Computed values

| formula | space group | system | expt. | theory | remark | result |
|---|---|---|---|---|---|---|
| AgRbO | I4/mmm, #139 | started as I4/mmm | volume 23.74 Å³/atom (diffraction) | PET-MAD-S 1.6 (machine-learned potential) | - | average volume per atom 24.3 Å^3/atom |
| SnSrS2 | P21/c, #14 | - | - | r2SCAN+D3(BJ)-ATM | - | formation enthalpy -1.57 eV/atom |
| Al2PbGeO6 | P-3m1, #164 | - | - | PBE+D3(BJ) | - | average DOS within approximately ±0.2 eV of the Fermi level 0.117 states/eV per atom |
| FeNa2O4 | Cmcm, #63 | - | - | DFT-PBE | - | distance from Fe to its farthest first-shell neighbor 1.666 angstrom |
| NbTaAg2O6 | R3, #146 | +2.4% biaxial strain in the (11-20) plane | - | HSE06@PBE | - | computed min. direct gap 3.805 eV |
| WSeTe | P63mc | +1% uniaxial strain along [11-20] | - | PBE+D3(BJ) | doubtful | m_e* 0.43 mₑ |
| MoS2 | - | 2D form, -1.6% biaxial strain in its plane | - | DFT-r2SCAN | - | electron affinity (EA) 4.17 eV |
| CdV2B2O7 | R-3c | - | - | PBE+U | - | average volume per atom 14.8 Å^3/atom |